Task: estimate the PET-OMat-S (machine-learned potential) result for the (001) surface of α-TeO2 (7.4 Å film).
Answer: surface energy 0.04 J/m²

Task: estimate the PBE result for the (111) surface of L12 Pd3Sn (9.3 Å film).
Answer: mean distance to the nearest neighbour 2.818 Å, distance between the film's outermost nuclei 6.982 Å and shortest distance between two atoms 2.801 Å

Q: What does PET-MAD-S 1.6 (machine-learned potential) give for the (010) surface of NbVO5 (Cm) (7.4 Å film)?
A: The surface energy is 0.45 J/m².

Q: What does r²SCAN give for neutral Ag_Al (next to 2 Ag and 10 Al) in intermetallic AgAl6 (C2/m) (28-atom cell, Al-rich) (remark: doubtful: it includes the strain energy of another functional's geometry)?
A: The formation energy is -0.22 eV.

Experimentally, PbSe (Fm-3m) has an electron affinity of 4.2 eV.
Q: What does SCAN give for the (001) surface of B1 PbSe (15.4 Å film)?
A: The electron affinity is 3.71 eV.

Q: What does LDA give for a neutral Pt vacancy in SrPt2 (Fd-3m) (24-atom cell)?
A: The density of states within about 0.4 eV of the Fermi level is 0.541 states/eV per atom.

When PdSe2 (puckered pentagonal layered, Pbca) is measured, the work function is 4.88 eV (film, 20 layers, Kelvin probe force microscopy).
Task: estimate the WC result for the (001) surface of PdSe2 (palladium selenide) (Pa-3) (9.3 Å film).
Answer: work function 4.85 eV

Task: estimate the PBE result for ordered Si0.75Ge0.25 (Cc).
Answer: volume 19.3 Å³ per atom

Q: What does vdW-DF-cx give for the (0001) surface of intermetallic LiHg3 (P63/mmc) (9.6 Å film) (remark: doubtful: it includes the strain energy of another functional's geometry)?
A: The surface energy is 0.63 J/m².

Task: estimate the PBE result for the (11-20) surface of MnZn4Se5 (manganese zinc selenide) (R3m) (6.1 Å film).
Answer: ionization energy 5.11 eV

Q: What does MS2 give for Ta3B4 (tantalum boride) (Immm)?
A: The density of states within about 0.4 eV of the Fermi level is 0.274 states/eV per atom.

Q: What does WC give for the (11-20) surface of Ca2SeTe (R3m) (7.1 Å film)?
A: The electron affinity is 2.64 eV.